Calculated properties

- orthorhombic germanium monoselenide, -1% isotropic strain within the (001) plane: DD-r2SCANH calculated direct gap E$_{g}$,dir 1.410 eV [experimental value: unstrained GeSe (orthorhombic layered, Pnma): smallest direct gap 1.21 eV (300 K, photoreflectance)]
- silver aluminum diselenide [P4$_{2}$/m]: r2SCAN (remark: without LO-TO splitting) maximum zone-center phonon frequency (no LO-TO splitting) 436 cm-1
- Mg2Hg4Se5S [Cm]: PBEsol transverse elastic wave velocity in the polycrystal 1.477 km s⁻¹, Debye temperature from elastic wave velocities 164.8 K
- In2H2I3Br [Fmm2]: PBEsol (remark: without LO-TO splitting) maximum zone-center phonon frequency (no LO-TO splitting) 1168 cm-1
- KNbS3 [Amm2]: RPA@r2SCAN (remark: doubtful: it includes the strain energy of another functional's geometry) ΔH$_{f}$ -1.18 eV/atom
- ordered CdSe$_{0.5}$Te$_{0.5}$ [Pmmn]: r2SCAN N(E) within ~0.2 eV of E$_{F}$ 0.209 states/eV per atom
- ordered WS$_{1.25}$Se$_{0.75}$ [P3m1], under 0.5 GPa pressure: HSE06+D3(BJ) (remark: without LO-TO splitting) maximum zone-center phonon frequency (no LO-TO splitting) 464 cm-1
- V$_{2}$ZrN [P4/nmm]: PBEsol elastic constant C$_{33}$ 363.5 GPa, elastic constant C$_{44}$ 32.48 GPa, Poisson's ratio (Voigt–Reuss–Hill average) 0.351, longitudinal wave speed c$_{L}$ in a polycrystal 6.851 km s⁻¹, transverse elastic wave velocity in the polycrystal 3.281 km s⁻¹, Debye temperature from elastic wave velocities 470.2 K
- NiPd$_{3}$Si$_{2}$ [P$\bar{4}$m2]: PBEsol ΔH$_{f}$ -0.58 eV/atom
- WVSi$_{2}$C$_{4}$ [P3m1], in the unit cell of NbWSi$_{2}$C$_{4}$: r2SCAN calculated band gap 0.00 eV
- Co$_{2}$TaB$_{2}$ [I4/mmm]: TASK N(E) within ~0.2 eV of E$_{F}$ 0.470 states/eV per atom
- Nb3Al3Si2C4 [P-3m1]: mBEEF ΔH$_{f}$ -0.16 eV/atom
- α-nitrogen [Pa$\bar{3}$], under 3 GPa pressure: HSE06+D3 (remark: doubtful: two programs disagree under rVV10) minimum first-shell distance around N 1.100 Å, distance from nitrogen to the furthest atom in its first coordination sphere 1.100 Å, ΔV/V -25.15 %
- zincblende boron phosphide: PBEsol longitudinal wave speed c$_{L}$ in a polycrystal 11.36 km s⁻¹, transverse elastic wave velocity in the polycrystal 7.380 km s⁻¹, Debye temperature from elastic wave velocities 1066 K [experimental value: Debye temperature 980 K (sphalerite, approximate)]
- plumbic chloride [C2/c], under 4.5 GPa pressure: evGW@r2SCAN calculated direct gap E$_{g}$,dir 3.524 eV
- Sc3AlN4 [Pm-3m], +4.5% biaxial strain in the (001) plane: rMS-RPBEl strain-induced change in total energy 50.00 meV atom⁻¹, avg. in-plane stress (+ = tension) 14.90 GPa